Calculated properties

[DFT (PBE)] In2NP (space group P-6m2, hexagonal): mean Fermi velocity = 2.291 10⁵ m/s
[DFT (PBE)] AuZn3 (space group R-3m): volume = 15.9 Å³/atom; vs measured: AuZn3 (Pm-3n): volume 15.43 Å³/atom (diffraction)
[DFT-LDA] BGa2P3 (space group Cc, monoclinic) (remark: without LO-TO splitting): highest zone-center phonon frequency = 690 cm-1
[DFT (PBEsol)] AgLaO8W2 (space group C2/m, monoclinic): calculated band gap = 2.75 eV
[Stillinger-Weber (force field)] HgS5Zn4 (space group R3m, rhombohedral) (remark: without LO-TO splitting): highest zone-center phonon frequency = 463 cm-1
[revPBE] AsNi (space group Cmc21, orthorhombic) (remark: doubtful): volume = 15.0 Å³/atom; vs measured: volume 14.27 Å³/atom (diffraction)
[DFT (PBE)] Al2PAs (space group R3m), -2.4% biaxial strain in the (0001) plane: volume = 21.4 Å³/atom
[DFT (PBEsol)] C4HfMoTi2 (space group P2/m, monoclinic): calculated band gap = 0.00 eV